Computed values

CsCaCoH₆ (cesium calcium cobalt hydride) in F4̄3m, cubic
functional: r2SCAN
remark: without LO-TO splitting
highest Γ-point phonon frequency: 1773 cm⁻¹

RuPdAs₂S₂ in P2₁, monoclinic
functional: r2SCAN+rVV10
V/N: 16.6 Å^3/atom

alpha-cristobalite GeO2 in P41212
functional: r2SCAN
V/N: 14.7 Å^3/atom
expt.: GeO2 (P42/mnm): volume 9.26 Å³/atom (diffraction)

Na2SrSbH in Pmma
functional: r2SCAN+rVV10, averaged at 300 K
average effective mass of holes: 0.31 m_0

ordered Sn₀.₅Ge₀.₅Te in P2₁/m, monoclinic
functional: r2SCAN
high-frequency dielectric constant: 19.30

ThSe2 in Pnma
functional: an independent-particle absorption spectrum (r2SCAN+rVV10, shifted to HSE06's gap)
optical absorption edge taken at α = 1 μm⁻¹: 2.13 eV
IPA optical dielectric constant: 9.52
polarization anisotropy of the absorption onset: 0.26 eV
calculated absorption onset relative to the band gap: 0.90 eV

NaTlTe (sodium thallium telluride) in P4/nmm, tetragonal
functional: HSE06
calculated band-gap energy: 1.72 eV

Ti4PbC2Bi in P-6m2
functional: r2SCAN
calculated band-gap energy: 0.00 eV

NaGaCl₄ (sodium tetrachlorogallate) in P2₁2₁2₁, orthorhombic, gap: G0W0
functional: the Bethe-Salpeter equation (on r2SCAN's bands)
S_1 exciton binding energy (BSE): 1.534 eV
E(first bright exciton) − E(S_1): 110 meV
splitting between the lowest singlet and the first non-dark singlet: 9 meV
first bright exciton's total oscillator strength: 0.17 per nm³
f_osc (first bright exciton, optimal polarization): 0.5 per nm³
E(S_1) − E(T_1): 335.3 meV

TlCrS₂ (thallium chromium sulfide) in R3m, rhombohedral
functional: r2SCAN
heat of formation: -0.84 eV/atom

Cu₂SiTe₃ in Imm2, orthorhombic
functional: r2SCAN+rVV10
magnetic moment per atom: 0.00 Bohr magnetons per atom

KBaSb2O6 in Fm-3m
functional: r2SCAN+rVV10
volumetric mass density: 6.23 g/cc
ΔE vs. competing phases: 35 meV/atom
cohesive energy (E_coh): 4.63 eV/atom
DOS at the Fermi level: 0.07 per eV per atom

cerussite (lead carbonate)
functional: r2SCAN
volumetric mass density: 6.58 g/cc
ΔE vs. competing phases: -75 meV/atom
cohesive energy (E_coh): 5.28 eV/atom
expt.: density 6.55 g/cm³ (cerussite, aragonite type, specific gravity), cohesive energy 2358.3 kJ/mol (298.15 K, atomisation enthalpy at 298 K)

Se₂S₂Cl₂ in C2/c, monoclinic
functional: r2SCAN+D4
main component V_zz of the chlorine EFG tensor: 37.52 10²¹ V/m²
Cl quadrupolar asymmetry parameter η_Q: 0.08
³⁵Cl NQR frequency: 37.10 MHz
magnitude of the quadrupole coupling constant (QCC) of ³⁵Cl: 74.13 MHz

CsInO₂ (cesium indium oxide) in Pna2₁, orthorhombic
functional: r2SCAN
calculated band-gap energy: 2.53 eV

BaO in F-43m
functional: r2SCAN
electron effective mass m*: 0.42 m_0
expt.: BaO (phase not stated): electron mass 0.86 m_e (500 to 700 K, polaron, Hall mobility)